Compound & Space group & System & experiment & Method & Remark & Theoretical band-gap energy [eV] \\
\hline
CuV$_2$Se$_4$ & Fd$\bar{3}$m & cell parameters taken from CuCr$_2$Se$_4$ & - & GGA-PBEsol & - & 0.00 \\
C40 VSi2 & P6422 & -2.4% uniaxial strain along [11-20], other dimensions held & unstrained VSi2 (P6222): band gap 0 eV (a metal, no gap) & r²SCAN & - & 0.00 \\
SiC$_2$O$_6$ & C222 & - & - & GGA-PBE & - & 6.63 \\
YGaAs$_2$ & P3m1 & external pressure of 4 GPa & - & SCAN & - & 0.64 \\
HfO2 & P42/nmc & - & HfO2 (monoclinic, P21/c): band gap 5.7 eV & rSCAN & - & 5.28 \\
TaSi$_3$Ge$_4$ & P$\bar{4}$3m & - & - & GGA-PBE & - & 0.00 \\
AlGa$_3$N$_4$ & Cm & Cm chemical order, 42% hetero-pairs & AlGa3N4 (alloy, P63mc): band gap 3.95 eV (film, 106 nm, 300 K, spectroscopic ellipsometry) & HSE06@PBE & - & 3.74 \\
Li3V3S5Se & Cm & +1.5% biaxial strain in the (001) plane, other dimensions held & - & GGA-PBE & - & 0.00 \\
Cd$_3$HgSe$_2$Te$_2$ & Pmm2 & biaxially strained by -3% in the (001) plane, cell otherwise fixed & - & PBE+D3 & - & 0.31 \\
SrBaTi2O6 & P4/mmm & - & Ba0.5Sr0.5TiO3 (alloy, Pm-3m): optical gap 3.96 eV (film) & HSE03 & - & 3.05 \\
ReMnAl$_2$Sn$_2$ & P$\bar{4}$m2 & - & - & GGA-PBE & - & 0.00 \\
BaPb$_3$ & R$\bar{3}$m & - & band gap 0 eV (a metal, no gap) & optB88-vdW & - & 0.00 \\
Na4SeSO8 & F222 & [100] axis strained uniaxially by -1.2% & - & HSE06+D3(BJ) & - & 5.95 \\
Cu$_2$In$_3$ & C2/m & external pressure of 7.5 GPa & - & GGA-PBEsol & - & 0.00 \\
Ir2PtNiSi4 & Amm2 & -3.6% biaxial strain in the (010) plane & - & GGA-PBEsol & - & 0.00 \\
LiC & Immm & +2% (010) biaxial strain & - & HSE06@PBE & - & 4.66 \\
Sc$_3$InN$_4$ & Pmmm & [100]–[010] shear strain: +4.5% & - & r²SCAN & - & 0.98 \\
GaAl$_2$Sb$_3$ & Cm & Cm ordered phase & - & r2SCAN0 & - & 2.09 \\
RbBr & Pm-3m & +4.5% shear strain between [001] and [110] & unstrained RbBr (rocksalt, Fm-3m): band gap 7.4 eV & GGA-PBE & - & 3.85 \\
BiPb2NbO6 & P4/mmm & - & - & r²SCAN & - & 0.00 \\
calcium tellurate (CaTeO$_4$) & Cmcm & - & - & HSE06@PBE & - & 4.21 \\
Hf$_2$SiGe & Pmmm & - & - & GGA-PBE & - & 0.00 \\
Au$_7$Cu$_3$ & C2 & - & - & PBE+D3(BJ) & - & 0.00 \\
olivine-type lithium nickel phosphate & - & - & optical gap 5.1 eV (powder, main absorption edge in diffuse reflectance) & HSEsol & not the ground state & 4.96 \\
cubic perovskite calcium titanate & - & - & CaTiO3 (Pnma): band gap 3.62 eV & HSE & - & 3.34 \\
W$_3$MoS$_8$ & P$\bar{6}$m2 & +4.5% (0001) biaxial strain & Mo0.25W0.75S2 (alloy, P63/mmc): optical gap 1.9 eV (1 layer, reflectance contrast at room temperature) & HSE06@PBE & - & 0.70 \\
Cs2InAlCl6 & #225 & same cell size and shape as Cs2InAlBr6 & - & GGA-PBEsol & - & 3.21 \\
In$_2$ClBr & - & nanosheet, biaxial strain ε$_∥$ = +1% & - & WC & - & 2.42 \\
Co$_2$PtPdSi$_2$ & P$\bar{4}$m2 & - & - & GGA-PBEsol & - & 0.00 \\
Ge$_3$Si$_3$N$_8$ & Cc & +2% (001) biaxial strain & - & HSE06@PBE & - & 4.27 \\
cubic perovskite cesium calcium chloride & - & -3% (110) biaxial strain & - & DFT-LDA & - & 5.06 \\
W$_2$SeTe$_3$ & Imm2 & Imm2 chemical order, 36% hetero-pairs & - & DFT-LDA & - & 0.72 \\